DFT results

When NaI (Fm-3m) is measured, the volume is 33.90 Å³/atom (diffraction).
Task: estimate the PET-OMAD-S+D3(BJ) (machine-learned potential) result for B1 sodium iodide.
Answer: cell volume per atom 31 A^3/atom